Simulation summary

Calculations on N6NbTa5 in No. 146 (under 9 GPa pressure) with MACE-MPA-0 (machine-learned potential) (remark: doubtful: it relaxed to a cell whose proportions differ from the given one's by over 8%) yield a volume per atom of 12.2 Å3/atom.

Calculations on Zn4SnSiO8 in I-4 (on the lattice of Zn4GeSiO8) with LDA yield a directionally averaged hole effective mass (harmonic mean) of 2.390 m₀.

Calculations on Ge2Pt in No. 64 with LDA (remark: doubtful: it includes the strain energy of another functional's geometry) yield a heat of formation of -0.33 eV/atom.

With PBEsol, we obtain for Ba2O6TeZn in No. 225 (remark: doubtful) a directionally averaged hole effective mass (harmonic mean) of 1.109 m₀.

Calculations on rock-salt BiSc with PET-OMAD-S (machine-learned potential) yield a longitudinal sound velocity vl (polycrystalline) of 3.618 km/s, an aggregate shear-wave velocity VS of 2.085 km/s and a ΘD (elastic) of 232.2 K.

Calculations on Au3Sn in No. 221 with WC yield a density of states within about 0.2 eV of the Fermi energy of 0.365 states/eV per atom.

With r2SCAN, we obtain for Mn2O8S3 in No. 15 a largest local magnetic moment (spin contribution) of 4.580 Bohr magnetons.

Calculations on anatase HfO2 with PBEsol yield a single-crystal elastic constant C33 of 233.7 GPa, a single-crystal elastic constant C44 of 26.89 GPa, a Poisson's ratio from the Hill-averaged bulk and shear moduli of 0.385, a longitudinal sound velocity vl (polycrystalline) of 5.570 km/s, an aggregate shear-wave velocity VS of 2.413 km/s and a ΘD (elastic) of 338.6 K. In the lab, HfO2 (P21/c) shows a Debye temperature of 484 K (polycrystal, from elastic constants, from sonic-resonance elastic moduli). In the lab, HfO2 (phase not stated) shows a Poisson's ratio of 0.25 (bulk value).

Calculations on Ti2Cr2AlN3 in P63mc with PBE yield a calculated band gap of 0.00 eV.

With PET-OMAD-S (machine-learned potential), we obtain for Ir2La in No. 227 ((001) in-plane biaxial strain of -3%) a strain energy per atom of 22.51 meV/atom and a mean biaxial stress (tension positive) of -6.988 GPa.

With AM05, we obtain for Al3P2Sb in No. 156 a volume per atom of 23.5 Å3/atom.

With LDA, we obtain for ScN in P63/mmc (+2.25% shear strain between [0001] and [1-100]) (remark: doubtful: the gap is so narrow that the bands may be inverted) a me* of 0.31 m₀.

With PBE, we obtain for TaP in P-6m2 (on the lattice of MoP) a lowest optical phonon frequency at Γ (imaginary shown as negative) of 406.8 cm^-1.

Calculations on zinc-blende GaN in F-43m (+3% biaxial strain in the (001) plane) with optB88-vdW yield a strain energy per atom of 13.66 meV/atom and a mean biaxial stress (tension positive) of 5.941 GPa.

With r2SCAN, we obtain for Ba3O9Ti2Zr in No. 65 ((001) in-plane biaxial strain of -1.6%) a maximum first-shell Ti–neighbour separation r_max of 2.067 Å and an out-of-plane strain ε⊥ for the (001) orientation of 1.083 %.

With r2SCAN, we obtain for a 2D sheet of In6SSe5 (uniaxial strain of +2% parallel to the shortest primitive vector, no Poisson relaxation) an E_vac − E_CBM of 4.44 eV.

With PET-MAD-S 1.6 (machine-learned potential), we obtain for SSe2Sn3 in No. 63 a volume per atom of 27.1 Å3/atom.

Calculations on GeO8Si2Sn in No. 5 (+1% axial strain in the [100] direction) with SevenNet-l3i5 (machine-learned potential) yield a strain energy per atom of 0.148 meV/atom and a uniaxial tensile stress (negative in compression) of 0.297 GPa.

Calculations on O6Pb2ScTa in No. 38 with SevenNet-l3i5 (machine-learned potential) yield a volume per atom of 14.2 Å3/atom.

Calculations on Ca2AlBiO6 in Fm-3m (at 6 GPa) with PBE0@PBE yield a calculated smallest direct gap of 3.482 eV.

With MACE-MPA-0 (machine-learned potential), we obtain for GeMg3Sb6Si2 in No. 157 a single-crystal elastic constant C44 of 7.15 GPa, a Poisson's ratio from the Hill-averaged bulk and shear moduli of 0.418, a longitudinal sound velocity vl (polycrystalline) of 3.353 km/s, an aggregate shear-wave velocity VS of 1.257 km/s and a ΘD (elastic) of 133.4 K.

Calculations on Mo5Ta3 in No. 47 ((010) in-plane biaxial strain of +1.5%) with EAM (force field) yield a strain energy per atom of 8.464 meV/atom and a mean biaxial stress (tension positive) of 5.359 GPa.

With r2SCAN, we obtain for CoF6K2Mn in No. 123 (+2.4% axial strain in the [100] direction) (remark: not the ground state) a net magnetic moment μ of 0.79 Bohr magnetons per atom.

With PET-OMAD-S (machine-learned potential), we obtain for Ge3Si3N8 in Cc a bulk elastic modulus of 195 GPa.

With PBEsol, we obtain for CuZnSSe in P3m1 (+2% biaxial strain in the (10-10) plane) a density of states within about 0.2 eV of the Fermi energy of 0.491 states/eV per atom and a Fermi velocity averaged over the Fermi surface of 3.794 10⁵ m/s.

With HSE06@PBE, we obtain for N2SiZn in No. 156 (under 3 GPa pressure) a calculated smallest direct gap of 2.163 eV.

Calculations on R-Nb2O5 in No. 12 with GW (G₀W₀@PBE) yield a calculated smallest direct gap of 4.367 eV. In the lab, Nb2O5 (orthorhombic, Pbam) shows a band gap of 3.5 eV.

With LDA, we obtain for AlGeO8SiTa in No. 119 ((001) in-plane biaxial strain of -0.5%) (remark: doubtful) a directionally averaged hole effective mass (harmonic mean) of 1.389 m₀.

With rVV10, we obtain for BrMoP in No. 187 a heat of formation of -0.06 eV/atom.

Calculations on Al2CoRu in No. 225 with r2SCAN yield a Poisson's ratio from the Hill-averaged bulk and shear moduli of 0.242, a longitudinal sound velocity vl (polycrystalline) of 7.271 km/s, an aggregate shear-wave velocity VS of 4.240 km/s and a ΘD (elastic) of 606.1 K.

Calculations on monoclinic InSe in C2/m with PET-MAD-S 1.6+D3(BJ) (machine-learned potential) yield a lowest optical phonon frequency at Γ (imaginary shown as negative) of 57.18 cm^-1.

With PBE+D3(BJ), we obtain for SeTe in No. 154 ((0001) in-plane biaxial strain of +1.6%) a volume per atom of 28.5 Å3/atom.